AgInNi4 in F-43m, cubic by r²SCAN → modulus of elasticity in shear 56.7 GPa, Young's modulus E 152 GPa, Poisson's ratio (μ) 0.34, D_calc 9.66 g/cm3, bulk modulus −V(∂P/∂V) 161 GPa, universal anisotropy 0.09
AuIn3Ir2Y3 in P-62m, hexagonal by r²SCAN → Fermi-level density of states g(EF) in the presence of SOC 0.76 per eV per atom
C12H12Br4O2 in C2/c by r2SCAN+rVV10 shifted to the HSE06 gap → lowest photon energy with direct absorption coefficient α_dir ≥ 1 μm⁻¹ 4.48 eV, computed onset–gap separation (E_onset − E_gap) 0.10 eV, lowest photon energy with direct absorption coefficient α_dir ≥ 10 μm⁻¹ 5.05 eV, direct-transition absorption coefficient α(589 nm) 0.00 per μm, limiting efficiency of a 0.5-micrometre-thick solar cell based on the direct absorption spectrum 0.0 %
Pd8SbP2 in C2/m by r²SCAN → CIE L* 78, color coordinate a* 2, b* (CIELAB color) 10, chroma C* 10
CrNb6Rh in I4/mmm, tetragonal by r²SCAN → interband imaginary permittivity ε″ at 0.5 eV 110, interband imaginary permittivity ε″ at 0.75 eV 83, interband imaginary permittivity ε″ at 1 eV 66, interband imaginary permittivity ε″ at 1.25 eV 50, interband imaginary permittivity ε″ at 1.5 eV 42, interband imaginary permittivity ε″ at 2 eV 26
Ga3Rh4Si in I4/mmm, tetragonal by r²SCAN → CIE L* 75, color coordinate a* 1, b* (CIELAB color) 2, chroma C* 2
C12H9FOS2 in P2_1, monoclinic by r2SCAN+rVV10 → ΔE_hull 222 meV atom⁻¹, atomisation energy per atom 5.06 eV per atom, D_calc 1.57 g/cm3
β-Nb2N in P-31m by r²SCAN → formation energy from the elements -1.1 eV per atom [measured: formation enthalpy -255.6 kJ/mol (298.15 K, combustion bomb calorimetry)]
andalusite (Al2O5Si) by r2SCAN shifted to the HSE06 gap → lowest photon energy with direct absorption coefficient α_dir ≥ 1 μm⁻¹ 7.17 eV, computed onset–gap separation (E_onset − E_gap) 0.34 eV, lowest photon energy with direct absorption coefficient α_dir ≥ 10 μm⁻¹ 8.70 eV, direct-transition absorption coefficient α(589 nm) 0.00 per μm, limiting efficiency of a 0.5-micrometre-thick solar cell based on the direct absorption spectrum 0.0 %
AlAu2InSr in P4/nmm, tetragonal by r²SCAN → number of electrons in occupied 5d states per Au atom 9.7, occupied Au 5d band center relative to the Fermi level -5.12 eV, number of electrons in occupied 5s states per In atom 1.3, occupied In 5s band center relative to the Fermi level -5.49 eV, number of electrons in occupied 5p states per In atom 2.4, occupied In 5p band center relative to the Fermi level -2.87 eV
Cu5Pd2Rh in I4/mmm, tetragonal by r²SCAN → Rh 4d contribution to N(EF) in states per eV per Rh atom 1.77, Pd 4d contribution to N(EF) in states per eV per Pd atom 0.41, Cu 3d contribution to N(EF) in states per eV per Cu atom 0.30
Ca2PdSb in P2_1/m, monoclinic by r2SCAN+rVV10 → site-projected magnetic moment of Sb 0.03 Bohr magnetons
Ca2Pd3Ga4 in Cmce by r²SCAN → minimum palladium–gallium bond distance d_min 2.55 Å, minimum calcium–palladium bond distance d_min 3.05 Å
Li2MnNpS4 in P2/m, monoclinic by r²SCAN → average Bader volume per Li atom 3.8 Å³, average Bader volume per Mn atom 11.8 Å³, average Bader volume per Np atom 18.4 Å³, average Bader volume per S atom 28.8 Å³
ZrPt3Zn2 in P-3m1 by r²SCAN → CIE L* 77, color coordinate a* 4, b* (CIELAB color) 8, chroma C* 9
CoInY4 in C2/c, monoclinic by r²SCAN → number of electrons in occupied 5p states per In atom 2.6, occupied In 5p band center relative to the Fermi level -1.61 eV
AlNbPt2 in P4/mmm, tetragonal by r²SCAN → D(EF) 0.59 per eV per atom
Ca2LaIn3 in Cmmm by r²SCAN → ħω_p 3.53 eV, root mean square (RMS) electron velocity on the Fermi surface 5.73 ×10⁵ m/s, ρ·λ 24.0 ×10⁻¹⁶ Ω m², min. plasma freq. 3.38 eV, maximum plasma frequency 3.61 eV, best-axis ρλ 22.1 ×10⁻¹⁶ Ω m²
Br4Gd3O4U in Amm2, orthorhombic by r2SCAN+rVV10 → effective electron mass in the b direction 27 mₑ, electron effective mass along the a axis 40 mₑ
CaNNiSi in P4/nmm, tetragonal by r²SCAN → average net Bader charge per Ca atom 1.48 e, average net Bader charge per Ni atom -0.49 e, average net Bader charge per Si atom 1.15 e, average net Bader charge per N atom -2.15 e
Y3Mg2Ni2 in Cmmm by r²SCAN → distance between nearest nickel atoms 2.36 Å, minimum yttrium–nickel bond distance d_min 2.83 Å, minimum magnesium–nickel bond distance d_min 2.90 Å, minimum yttrium–magnesium bond distance d_min 3.34 Å
AlS3Y in Ama2, orthorhombic by r2SCAN+rVV10 → electron effective mass along the a axis 0.31 mₑ, effective mass of electrons along the crystallographic c axis 1.7 mₑ, effective electron mass in the b direction 3.7 mₑ
AgCs4CuP2 in C2/m, monoclinic by r2SCAN+rVV10 → number of electrons in occupied 5p states per Cs atom 5.9, occupied Cs 5p band centre relative to the VBM -10.03 eV, number of electrons in occupied 3d states per Cu atom 9.8, occupied Cu 3d band centre relative to the VBM -2.17 eV, number of electrons in occupied 4d states per Ag atom 9.8, occupied Ag 4d band centre relative to the VBM -4.45 eV
CaSrZn3 in Cmcm, orthorhombic by r²SCAN → average Bader volume per Sr atom 20.5 Å³, average Bader volume per Ca atom 17.3 Å³, average Bader volume per Zn atom 29.9 Å³